Computed values

Within B3PW91, β-InSe (strained +1.2% in shear between [1-100] and [11-20]) is found to have a calculated E_g of 1.58 eV. In the lab, unstrained InSe (P63/mmc) shows a band gap of 1.28 eV. Within DFT-r2SCAN, Al3In5N4As4 (R3m) is found to have an average volume per atom of 19.4 Å³/atom. Within DFT-PBEsol, cubic BaTiO3 (Pm-3m) is found to have an average ε_∞ of 6.766, a direction-averaged n(0) of 2.601 and a birefringence Δn (n_e − n_o) of 0.000. As measured, BaTiO3 (Pm-3m) has a refractive index of 2.4 (cubic perovskite, single crystal, paraelectric phase). As measured, BaTiO3 (P4mm) has a size of the birefringence of 0.064 (single crystal, at 600 nm). As measured, BaTiO3 (tetragonal perovskite, P4mm) has an electronic permittivity of 5.3 (single crystal, ellipsometry). Within DFT-PBEsol, FeMo3Hf2 (R-3m) is found to have a N(E) within ~0.2 eV of E_F of 0.837 states/eV per atom, a near-E_F spin polarization of 10.30 % and a maximum atom-resolved spin moment of 1.267 Bohr magnetons. CoMn2Si (F-43m) was studied in PBEsol+SOC (remark: doubtful), where its total magnetic moment per atom equals 0.75 μB per atom. CdZn3Te4 (I-42m) was studied in PET-OMat-S (machine-learned potential), where its compression modulus equals 41 GPa. Within N12-SX, Zn2BeMgSe4 (I-42m) is found to have a calculated E_g of 3.28 eV. Within DFT (LDA), alpha-Li3N (+2% (0001) biaxial strain) is found to have an energy relative to the unstrained structure of 4.521 meV per atom and an avg. in-plane stress (+ = tension) of 3.212 GPa. ordered Ge0.9Sn0.1 (I-4) was studied in AM05, where its N(E) within ~0.2 eV of E_F equals 0.018 states/eV per atom. Within DFT-PBEsol, Pd3PtGe4 (Pm) is found to have an E_f of -0.51 eV atom⁻¹. Within DFT-r2SCAN, AgKCl3 (R-3c) (+1.6% (0001) biaxial strain) is found to have an ε_⊥ (normal to the (0001) plane) of -1.942 %. Within r²SCAN+rVV10, ZnCuO2 (P3m1) (under uniaxial strain of +2% in the [1-100] direction, other dimensions fixed) is found to have a N(E) within ~0.2 eV of E_F of 0.707 states/eV per atom and a mean Fermi speed of 2.103 10⁵ m/s. Ta2CaO6 (C2/m) was studied in MACE-MPA-0 (machine-learned potential), where its compression modulus equals 96 GPa. Ag3W5 (Cmm2) was studied in DFT-HSE06 (remark: doubtful: it includes the strain energy of another functional's geometry), where its E_f equals 0.42 eV atom⁻¹. FeBi2O6 (Pnnm) was studied in DFT-r2SCAN, where its average volume per atom equals 14.4 Å³/atom. Within TPSS, V3MgN (Pm-3m) (at the lattice parameters of MgTi3N) is found to have a total magnetic moment per atom of 0.47 μB per atom. Within DFT-r2SCAN, AlPdGd (Pnma) is found to have a total magnetic moment per atom of 2.44 μB per atom. Within DFT-HSE06, Al2In3Sb3As2 (Cm) (+1% (001) biaxial strain) is found to have a calculated E_g of 0.77 eV. Mg3Zn3Se4Te2 (P3m1) was studied in DFT-r2SCAN, where its lattice constant a equals 4.217 Å, its c-axis lattice parameter equals 20.65 Å, its D_calc equals 4.386 g/cm^3 and its average nearest-neighbor distance ⟨d_NN⟩ equals 2.523 Å. Within DFT-PBEsol, Hg4CdSeTe4 (Imm2) (-3% biaxial strain in (001), no Poisson relaxation) is found to have an energy relative to the unstrained structure of 18.66 meV per atom and an avg. in-plane stress (+ = tension) of -3.218 GPa. Within DFT-PBEsol, SrS4 (C2/c) is found to have a first-shell ⟨d⟩ at the S site of 2.002 Å. IrLaH6 (R-3m) was studied in DFT-r2SCAN, where its average volume per atom equals 9.4 Å³/atom. WNb2HfC3 (R3m) (1.5 GPa) was studied in revTPSS, where its N(E) within ~0.2 eV of E_F equals 0.408 states/eV per atom. Ag5Pt3 (Cmmm) (strained +2.25% in shear between [100] and [010]) was studied in DFT-HSE06, where its calculated E_g equals 0.00 eV. PdFeCaGe2 (I-4m2) was studied in DFT-PBEsol (remark: not the ground state), where its N(E) within ~0.2 eV of E_F equals 0.782 states/eV per atom, its near-E_F spin polarization equals -16.26 %, its elastic stiffness constant C11 equals 67.12 GPa, its elastic stiffness constant C12 equals -37.34 GPa, its elastic stiffness constant C13 equals 80.71 GPa and its elastic stiffness constant C33 equals 153.1 GPa. Co2Ta (Cmmm) was studied in DFT-r2SCAN, where its N(E) within ~0.2 eV of E_F equals 0.512 states/eV per atom. Within r²SCAN+D3(BJ), Bi2SrO4 (R-3m) is found to have an average volume per atom of 19.2 Å³/atom. Pt4ScBa3 (P4/mmm) was studied in DFT-PBEsol, where its N(E) within ~0.2 eV of E_F equals 0.296 states/eV per atom, its shear modulus (VRH average) equals 24.47 GPa, its Young's modulus (Voigt–Reuss–Hill average) equals 65.71 GPa, its elastic stiffness constant C11 equals 106.0 GPa, its elastic stiffness constant C12 equals 46.81 GPa and its elastic stiffness constant C13 equals 49.02 GPa. Within DFT-HSE06, Re2Sn2STe7 (P3m1) is found to have a N(E) within ~0.4 eV of E_F of 0.436 states/eV per atom. Within MACE-MPA-0 (machine-learned potential), anti-La2O3-type Mg3N2 (+3% biaxial strain in (11-20), no Poisson relaxation) is found to have an energy relative to the unstrained structure of 15.87 meV per atom and an avg. in-plane stress (+ = tension) of 6.735 GPa. Zn4Cd3HgTe8 (R3m) (strained +1.2% in shear between [0001] and [1-100]) was studied in Stillinger-Weber (force field), where its energy relative to the unstrained structure equals 0.221 meV per atom and its τ equals 0.189 GPa. In3Se (R-3m) was studied in DFT-r2SCAN, where its D_calc equals 6.567 g/cm^3, its average nearest-neighbor distance ⟨d_NN⟩ equals 2.969 Å, its lattice constant a equals 3.980 Å, its c-axis lattice parameter equals 23.42 Å and its minimum nearest-neighbour distance for In equals 2.921 Å.